formula & symmetry & method & mean atomic volume [A^3/atom] & lab value \\
\hline
La2RhAs & R-3m & r2SCAN+rVV10 & 27.4 & - \\
MgCo₂B₂ & Fddd, orthorhombic & r2SCAN meta-GGA & 10.7 & - \\
Zr₆Ni₆TlPb₅ & C222, orthorhombic & r2SCAN meta-GGA & 19.8 & - \\
Sn₂As₁₂P₇ & P3̄, trigonal & r2SCAN meta-GGA & 22.5 & - \\
InBi & P4/nmm, tetragonal & DFT-LDA & 28.5 & volume = 29.88 Å³/atom (diffraction) \\
Pd2Hg & I41/amd & r2SCAN+rVV10 & 16.3 & - \\
Na3YBi2 & Pmn21 & r2SCAN+rVV10 & 29.2 & - \\
CoZnSn2 & P-3m1 & DFT (PBEsol) & 18.4 & - \\
As₂S₃ & Cmc2₁, orthorhombic & r2SCAN+rVV10 & 25.1 & As2S3 (P21/c): volume = 23.14 Å³/atom (diffraction) \\
half-Heusler LuNiBi & F-43m & r2SCAN meta-GGA & 21.4 & - \\
Cs₂ThO₃ & C2/m, monoclinic & r2SCAN meta-GGA & 22.4 & - \\
NaRuBr3 & R-3 & r2SCAN+rVV10 & 24.3 & - \\
Rb₂CuRhCl₆ & P3̄m1, trigonal & r2SCAN+rVV10 & 24.1 & - \\
Ca2Al3Si & R-3m & DFT (PBEsol) & 19.8 & - \\
La3SbO6 & Cmc21 & HSE06 hybrid DFT & 17.3 & - \\
Dy₂Sc₃S₆ & P3̄1c, trigonal & r2SCAN meta-GGA & 21.3 & - \\
Sr₃B₂Se₆ & R3̄c, rhombohedral & r2SCAN+rVV10 & 26.4 & - \\
Cs₃Rh₆Bi₂As₄ & I4/mmm, tetragonal & r2SCAN meta-GGA & 25.8 & - \\
Y₃Os₈B₆ & Fmmm, orthorhombic & r2SCAN meta-GGA & 13.6 & - \\
Ca₃PdPt₂Cd₃ & P6̄2m, hexagonal & r2SCAN meta-GGA & 22.0 & - \\
Nb₂O₅ & C2, monoclinic & r2SCAN meta-GGA & 11.4 & Nb2O5 (C2/c): volume = 11.91 Å³/atom (diffraction) \\
ullmannite-type BiIrTe & - & rev-vdW-DF2 & 23.8 & - \\
Sc2AsTe & P63/mmc & r2SCAN meta-GGA & 22.8 & - \\
Na₂RuPdAs₂ & P4/nmm, tetragonal & r2SCAN meta-GGA & 19.6 & - \\
Ni3GeSb & P-6m2 & r2SCAN meta-GGA & 13.9 & - \\
NH4Cl & P-43m & r2SCAN+rVV10 & 9.1 & - \\
KBeCl3 & R3m & HSE06 hybrid DFT & 29.4 & - \\
Rb₃NbTe₄ & Cmc2₁, orthorhombic & r2SCAN+rVV10 & 42.1 & - \\
ordered NaAsSe₀.₅S₁.₅ & P1, triclinic & r2SCAN+rVV10 & 23.6 & - \\
HgCdSe2 & P3m1 & r2SCAN meta-GGA & 29.2 & - \\
PtBiSb & P2₁3, cubic & r2SCAN meta-GGA & 24.4 & - \\
HI & P-421c & r2SCAN+rVV10 & 28.0 & HI (C2/c): volume = 28.91 Å³/atom (diffraction) \\